Compound; Space group; Case; Functional; Result; measured
BiTeI; P3m1; -; DFT-HSE06; computed E_g^dir 1.73 eV; BiTeI (P-3m1): band gap 0.38 eV
chalcopyrite AgAlTe2; -; temperature: 300; Boltzmann equation in r2SCAN+rVV10; "direction-averaged lattice contribution to the thermal conductivity at 300 K from Boltzmann transport theory at the r2SCAN level 1.51 W m⁻¹ K⁻¹; 300 K lattice thermal conductivity (LTC) in the lowest-κ direction from r2SCAN Boltzmann transport calculations 1.43 W m⁻¹ K⁻¹; κ_L,max/κ_L,min at 300 K (r2SCAN, BTE) 1.08; average phonon broadening relative to mode frequency at 300 K from the BTE with the r2SCAN functional 2.73 %; ratio of coherence conductivity κ_c to total lattice thermal conductivity κ_L at 300 K (BTE with the r2SCAN functional) 5.68 %"; -
rock-salt HfN; -; -; the bands' velocities (r2SCAN, with PBEsol's spin-orbit correction); r2SCAN plasma frequency 9.17 eV; HfN (Fm-3m): plasma energy 8.01 eV (film, 295 K, Drude-Lorentz fit to published optical spectra)
CeTh3O8; R-3m; -; DFT-HSE06; computed VBM–CBM gap 3.54 eV; -
Bi3AsS3; R3m; -; BSE on r2SCAN; "sulfur K-edge XANES linear dichroic signal 0.08 Mb; BSE core-exciton binding energy of the first S K-edge peak -0.4 eV"; -
Ba2In2Bi3; C2/m; -; DFT-r2SCAN; magnetic moment per atom 0.00 Bohr magnetons per atom; -
wurtzite-stannite Cu2HgGeS4; Pmn21; temperature: 300; DFT-r2SCAN; c-axis phonon thermal conductivity κ_ph at T = 300 K (Boltzmann transport equation, r²SCAN meta-GGA) 1.48 W m⁻¹ K⁻¹; -
Zr2CoCuSn2; P3m1; -; DFT-r2SCAN; magnetic moment per atom 0.00 Bohr magnetons per atom; -
BaPdSi3; I4mm; -; DFT-PBEsol; "G-modulus 52 GPa; elastic modulus 132 GPa"; -
Sc5Ga2Sb; I4/mcm; (114) surface; r2SCAN+rVV10; specific surface energy 1.42 J m⁻²; -
Ti3Au4; I4/mmm; -; DFT-r2SCAN; atomic volume 16.8 Å³/atom; -
Mg2VN3; Cmc21; -; DFT-r2SCAN; "clamped-ion dielectric permittivity ε(∞) 5.69; frequency of the lowest Γ-point optical mode 202 cm-1; highest zone-centre phonon wavenumber with the longitudinal-optical (LO) correction 928 cm-1; mean polar phonon frequency 435 cm-1; phonon contribution to the static relative permittivity 6.19"; -